Simulation summary

With PBEsol, we obtain for NbTaCrC₃ (Amm2) (non-spin-polarized) a lattice parameter a of 4.348 Å, a cell parameter along the b axis of 4.354 Å, a c lattice constant of 12.97 Å, a crystallographic density D_x of 9.789 g/cm³ and a mean nearest-neighbor separation of 2.104 Å.
Experiment gives SnCu3 (Pmmn) a = 4.32, b = 5.49, c = 4.74 Å (diffraction, on the paper's own axes). Experiment gives unstrained SnCu3 (orthorhombic Cu3Ti type, Pmmn) a density of 8.9 g/cm³. With PBEsol, we obtain for Cu3Ti-type SnCu₃ (ε_biax = +2.4% in the (001) plane) a lattice parameter a of 4.366 Å, a cell parameter along the b axis of 5.575 Å, a c lattice constant of 4.624 Å, a crystallographic density D_x of 9.130 g/cm³, a mean nearest-neighbor separation of 2.596 Å and a d_min(Sn–first shell) of 2.683 Å.
Calculations on RuNiCo₂Si₈ (Pmm2) with PBE yield a lattice parameter a of 3.806 Å, a cell parameter along the b axis of 5.533 Å, a c lattice constant of 7.698 Å, a crystallographic density D_x of 5.144 g/cm³ and a mean nearest-neighbor separation of 2.329 Å.
With PBE+D3(BJ), we obtain for MoSeTe (R3m) (ε_biax = +2% in the (0001) plane) a lattice parameter a of 3.458 Å, a c lattice constant of 19.41 Å, a crystallographic density D_x of 7.500 g/cm³, a mean nearest-neighbor separation of 2.607 Å, a d_min(Te–first shell) of 2.715 Å and a maximum first-shell Te–neighbour separation r_max of 2.715 Å.
Calculations on InScSi₂O₇ (C2) (uniaxially strained by +3% along [010]) with PBE yield a lattice parameter a of 6.612 Å, a cell parameter along the b axis of 8.933 Å, a c lattice constant of 4.695 Å, a crystallographic density D_x of 4.037 g/cm³, a mean nearest-neighbor separation of 1.735 Å and a d_min(Si–first shell) of 1.624 Å.
With PBE, we obtain for Hf₅C₂N₃ (R3̄m) (ε_biax = +1.2% in the (0001) plane) a lattice parameter a of 3.282 Å, a c lattice constant of 39.35 Å, a crystallographic density D_x of 13.00 g/cm³, a mean nearest-neighbor separation of 2.289 Å, a d_min(Hf–first shell) of 2.274 Å and a maximum first-shell Hf–neighbour separation r_max of 2.341 Å.
With PBE+U, we obtain for V₂Ni₂CaO₈ (R3̄) a lattice parameter a of 5.057 Å and a c lattice constant of 20.93 Å.
As measured, LiAsO3 (R-3) has a = 4.808, c = 14.21 Å (diffraction). As measured, LiAsO3 (C2/c) has a density of 3.66 g/cm³ (single crystal, pycnometry). With PBEsol, we obtain for ilmenite-type LiAsO3 (R-3) a lattice parameter a of 4.846 Å, a c lattice constant of 14.22 Å, a crystallographic density D_x of 4.473 g/cm³ and a mean nearest-neighbor separation of 1.871 Å.
Calculations on TiCr₂S₄ (C2/m) (uniaxially strained by +1% along [001]) with PBEsol yield a lattice parameter a of 12.55 Å, a cell parameter along the b axis of 3.371 Å, a c lattice constant of 6.043 Å, a crystallographic density D_x of 4.141 g/cm³, a mean nearest-neighbor separation of 2.363 Å and a d_min(S–first shell) of 2.326 Å.
Calculations on Cu₂LiNaO₄ (P1̄) (ε_biax = +0.5% in the (010) plane) with PBE yield a lattice parameter a of 3.458 Å, a cell parameter along the b axis of 5.157 Å, a c lattice constant of 5.274 Å, a crystallographic density D_x of 4.134 g/cm³, a mean nearest-neighbor separation of 1.949 Å and a d_min(Li–first shell) of 2.142 Å.
With PBE, we obtain for HfSn3O8 (P-4m2) (at 8 GPa) a lattice parameter a of 3.558 Å, a c lattice constant of 10.62 Å, a crystallographic density D_x of 8.187 g/cm³, a mean nearest-neighbor separation of 2.040 Å, a d_min(O–first shell) of 2.030 Å and a maximum first-shell O–neighbour separation r_max of 2.047 Å.
With r2SCAN, we obtain for NbTaHf₂C₄ (C2/m) a lattice parameter a of 10.69 Å, a cell parameter along the b axis of 3.210 Å, a c lattice constant of 5.565 Å, a crystallographic density D_x of 11.99 g/cm³, a mean nearest-neighbor separation of 2.257 Å and a conventional unit cell angle β of 100.0 deg.
With PBE, we obtain for Al₉CdMnMo (P6̄m2) a lattice parameter a of 8.772 Å, a c lattice constant of 2.981 Å, a crystallographic density D_x of 4.231 g/cm³ and a mean nearest-neighbor separation of 2.637 Å.
With PBEsol, we obtain for AuCoGeSi (Pmn2₁) (ε_biax = -3.6% in the (010) plane) a lattice parameter a of 3.443 Å, a cell parameter along the b axis of 5.733 Å, a c lattice constant of 5.764 Å, a crystallographic density D_x of 10.41 g/cm³, a mean nearest-neighbor separation of 2.357 Å and a d_min(Au–first shell) of 2.373 Å.
With PBE, we obtain for GeSiN2O (Cm) (-1.5% biaxial strain in the (001) plane) a lattice parameter a of 5.586 Å, a cell parameter along the b axis of 9.030 Å, a c lattice constant of 5.052 Å, a crystallographic density D_x of 3.772 g/cm³, a mean nearest-neighbor separation of 1.714 Å and a d_min(O–first shell) of 1.637 Å.
Calculations on CsRbSc2Se4 (C2/m) (-1.5% uniaxial strain along [001]) with PBE yield a lattice parameter a of 16.42 Å, a cell parameter along the b axis of 4.082 Å, a c lattice constant of 6.928 Å, a crystallographic density D_x of 4.503 g/cm³, a mean nearest-neighbor separation of 2.929 Å and a d_min(Se–first shell) of 2.743 Å.
Calculations on ZnSn₂O₃ (Cmm2) (at p = 6 GPa) with r2SCAN+D3(BJ) yield a lattice parameter a of 5.276 Å, a cell parameter along the b axis of 15.84 Å, a c lattice constant of 4.241 Å, a crystallographic density D_x of 6.575 g/cm³, a mean nearest-neighbor separation of 2.052 Å and a d_min(Sn–first shell) of 2.167 Å.
With PBEsol, we obtain for Al₄CuCo (P4/mmm) (at p = 2.5 GPa) a lattice parameter a of 4.103 Å, a c lattice constant of 5.336 Å, a crystallographic density D_x of 4.260 g/cm³, a mean nearest-neighbor separation of 2.431 Å and a mean distance d_avg of the 10 nearest atoms from the Co site of 2.471 Å.
With PBEsol, we obtain for AlGaN₂ (R3̄m) (ε_biax = -2% in the (0001) plane) a lattice parameter a of 2.867 Å, a c lattice constant of 14.41 Å, a crystallographic density D_x of 6.058 g/cm³, a mean nearest-neighbor separation of 2.030 Å, a d_min(N–first shell) of 2.015 Å and a maximum first-shell N–neighbour separation r_max of 2.075 Å.
Calculations on Ti₂Zr₂HfO₁₀ (R3̄m) with PBE yield a lattice parameter a of 3.560 Å, a c lattice constant of 42.77 Å, a crystallographic density D_x of 6.544 g/cm³ and a mean nearest-neighbor separation of 2.120 Å.
Calculations on In3GaSe2S2 (P3m1) (-1% biaxial strain in the (0001) plane) with PBE+D3(BJ) yield a lattice parameter a of 3.846 Å, a c lattice constant of 16.41 Å, a crystallographic density D_x of 5.027 g/cm³, a mean nearest-neighbor separation of 2.543 Å, a d_min(S–first shell) of 2.525 Å and a maximum first-shell S–neighbour separation r_max of 2.528 Å.
With PBEsol, we obtain for GeSiCSn (P3m1) (ε_biax = -2% in the (0001) plane) a lattice parameter a of 3.631 Å, a c lattice constant of 6.213 Å, a crystallographic density D_x of 5.419 g/cm³, a mean nearest-neighbor separation of 2.081 Å, a d_min(Sn–first shell) of 2.220 Å and a maximum first-shell Sn–neighbour separation r_max of 2.220 Å.
With PBEsol, we obtain for Sn₂NiCu₂Ag₃ (Amm2) (ε_biax = -2.25% in the (010) plane) a lattice parameter a of 4.347 Å, a cell parameter along the b axis of 5.845 Å, a c lattice constant of 9.874 Å, a crystallographic density D_x of 9.885 g/cm³, a mean nearest-neighbor separation of 2.681 Å and a d_min(Cu–first shell) of 2.628 Å.
With PBEsol, we obtain for ZrHfN₂ (P6̄m2) (uniaxially strained by +0.8% along [11̄00]) a lattice parameter a of 3.159 Å, a c lattice constant of 5.405 Å, a crystallographic density D_x of 10.64 g/cm³, a mean nearest-neighbor separation of 2.255 Å, a d_min(N–first shell) of 2.249 Å and a maximum first-shell N–neighbour separation r_max of 2.288 Å.
With LDA, we obtain for CeYCo4Si4 (C2/m) (-2% biaxial strain in the (001) plane) a lattice parameter a of 10.15 Å, a cell parameter along the b axis of 3.761 Å, a c lattice constant of 7.773 Å, a crystallographic density D_x of 6.940 g/cm³, a mean nearest-neighbor separation of 2.360 Å and a d_min(Si–first shell) of 2.211 Å.
Calculations on Zn₃CuO₄ (C2/m) (ε_biax = -0.5% in the (001) plane) with LDA yield a lattice parameter a of 9.800 Å, a cell parameter along the b axis of 2.880 Å, a c lattice constant of 5.344 Å, a crystallographic density D_x of 7.157 g/cm³, a mean nearest-neighbor separation of 2.007 Å and a d_min(Cu–first shell) of 1.975 Å.
With PBEsol, we obtain for B₂AsN (P4̄m2) a lattice parameter a of 2.973 Å, a c lattice constant of 4.278 Å, a crystallographic density D_x of 4.855 g/cm³ and a mean nearest-neighbor separation of 1.772 Å.
Calculations on InSc₃N₄ (C2/m) (ε_biax = -1.5% in the (001) plane) with PBE yield a lattice parameter a of 10.50 Å, a cell parameter along the b axis of 3.185 Å, a c lattice constant of 5.631 Å, a crystallographic density D_x of 5.461 g/cm³, a mean nearest-neighbor separation of 2.224 Å and a d_min(N–first shell) of 2.203 Å.
With PBEsol, we obtain for FeMn (P4/nmm) (ε_biax = -1.5% in the (001) plane) a lattice parameter a of 2.724 Å, a c lattice constant of 5.787 Å, a crystallographic density D_x of 8.566 g/cm³, a mean nearest-neighbor separation of 2.387 Å, a d_min(Fe–first shell) of 2.402 Å and a maximum first-shell Fe–neighbour separation r_max of 2.432 Å.
With PBEsol, we obtain for In4GaP3Sb2 (Cm) a lattice parameter a of 22.34 Å, a cell parameter along the b axis of 4.259 Å, a c lattice constant of 6.007 Å, a crystallographic density D_x of 5.220 g/cm³, a mean nearest-neighbor separation of 2.535 Å and a conventional unit cell angle β of 105.5 deg.
With PBEsol, we obtain for Zr₄Ge₃Sn (P3m1) (ε_biax = +1.2% in the (0001) plane) a lattice parameter a of 3.611 Å, a c lattice constant of 15.30 Å, a crystallographic density D_x of 6.739 g/cm³, a mean nearest-neighbor separation of 2.695 Å, a d_min(Zr–first shell) of 2.715 Å and a maximum first-shell Zr–neighbour separation r_max of 3.611 Å.
Experimentally, unstrained NbAs (I41md) has a = 3.453, c = 11.672 Å. Experimentally, unstrained NbAs (tetragonal, I41md) has a density of 7.93 g/cm³. With PBEsol, we obtain for niobium monoarsenide (NbAs) (I4₁md) (ε_biax = -1% in the (001) plane) a lattice parameter a of 3.404 Å, a c lattice constant of 11.72 Å, a crystallographic density D_x of 8.209 g/cm³, a mean nearest-neighbor separation of 2.595 Å, a d_min(As–first shell) of 2.595 Å and a maximum first-shell As–neighbour separation r_max of 2.596 Å.